Simulation summary

Compound & Symmetry & Case & Theory & Calculated E$_{g}$^dir [eV] & observed \\
\hline
WS$_{2}$ & No. 194 & ultrathin sheet, 2 layers & DFT-LDA & 1.869 & bulk WS2 (P63/mmc): smallest direct gap 2.0 eV (300 K, A exciton transition energy, exciton binding not added) \\
hexagonal Y$_{2}$O$_{3}$ (0001) surface & No. 164 & 5.8 Å film & HSEsol & 5.559 & bulk Y2O3 (Ia-3): band gap 5.6 eV (approximate value) \\
rocksalt KCl (1 1 0) surface & - & 6.8 Å film & hybrid DFT (HSE06) & 5.264 & bulk KCl (rocksalt, Fm-3m): band gap 8.4 eV \\
ordered AlSe$_{0.5}$S$_{0.5}$ & No. 160 & ultrathin sheet, 1 layer & HSE06+D3(BJ) & 3.524 & - \\
Ga$_{3}$As$_{2}$P & No. 119 & - & PBE0@PBE & 2.276 & - \\
CsCl-type CsI & No. 221 & - & HSE06@PBE & 4.674 & band gap 6.2 eV \\
ordered AlP$_{0.6}$As$_{0.4}$ & No. 160 & - & DFT-LDA & 2.033 & - \\
alpha-V2O5 & Pmmn & sheet, 2 layers & hybrid DFT (HSE06) & 3.672 & bulk V2O5 (Pmmn): smallest direct gap 2.3 eV (powder, diffuse reflectance) \\